First-principles data

Compound & Symmetry & Case & Functional & Remark & Result & measured \\
\hline
HfZrN2 & Pmmn & -2% biaxial strain in the (001) plane & r2SCAN & - & maximum distance from Hf to its first-shell neighbors 2.249 angstrom; lattice strain perpendicular to the (001) planes 1.076 % & - \\
LaYO3 & P-3m1 & +3.38% shear strain between [11-20] and [1-100] & PBE0 & - & computed energy gap 5.85 eV & - \\
InGaNAs & Pmm2, No. 25 & - & HSEsol & - & computed energy gap 0.00 eV & - \\
Zn$_2$GeSiN$_4$ & Pc, No. 7 & - & vdW-DF & - & electron band mass 0.28 m₀ & - \\
La$_2$ScAlO$_6$ & P4/mmm, No. 123 & external pressure of 8 GPa & r2SCAN & - & electron band mass 0.57 m₀ & - \\
MgZn$_2$PSb & P4mm, No. 99 & - & PBE & - & density of states within about 0.2 eV of the Fermi energy 0.290 states/eV per atom & - \\
CoFe & R-3m, No. 166 & - & SCAN & - & density of states within about 0.2 eV of the Fermi energy 0.717 states/eV per atom; average electron speed at the Fermi level 3.764 10⁵ m/s; near-E$_F$ spin polarization -63.49 %; largest local spin magnetic moment μ$_{spin}$ 2.718 μ_B & CoFe (Pm-3m): ordered moment = 2.8 μB (for Fe, ordered alloy, approximate, neutron diffraction and magnetization) \\
ordered Ge$_{0.875}$Si$_{0.125}$ & P3m1, No. 156 & - & LDA & - & computed energy gap 0.24 eV & - \\
L10 NiMn & P4/mmm, No. 123 & - & PBE & without LO-TO splitting & maximum zone-center phonon frequency (no LO-TO splitting) 247 cm-1 & - \\
shandite-type Pd$_3$Pb$_2$S$_2$ & - & [11-20] axis strained uniaxially by -1% & PBEsol & - & atomic volume 20.0 Å³ per atom & - \\
SmLa & R-3m & +1.5% uniaxial strain along [1-100] & PET-OMat-S (machine-learned potential) & - & atomic volume 35.7 Å³ per atom & - \\
pyrochlore Sc$_2$Ge$_2$O$_7$ & - & (111) biaxial strain, ε = -1.6% & PBEsol & - & a 9.562 angstrom; ρ$_{calc}$ 5.278 g cm⁻³; mean nearest-neighbour (NN) spacing 1.921 angstrom; d$_{min}$(Ge–first shell) 1.859 angstrom; maximum distance from Ge to its first-shell neighbors 1.900 angstrom; lattice strain perpendicular to the (111) planes 1.321 % & - \\
SnTe & P-6m2, No. 187 & - & PBE & - & atomic volume 32.9 Å³ per atom & SnTe (Fm-3m): volume = 31.45 Å³/atom (diffraction) \\
In$_2$AlN$_3$ & P-3m1, No. 164 & [11-20] axis strained uniaxially by +1.2% & PBE & - & electron band mass 0.13 m₀ & - \\
Na$_2$Co$_4$Zn$_2$O$_7$ & P4$_2$nm, No. 102 & - & r2SCAN & - & largest local spin magnetic moment μ$_{spin}$ 2.530 μ_B & - \\
ordered InAs$_{0.5}$Sb$_{0.5}$ & P3m1, No. 156 & - & PET-MAD-S 1.6 (machine-learned potential) & - & E$_{form}$ -0.27 eV per atom & - \\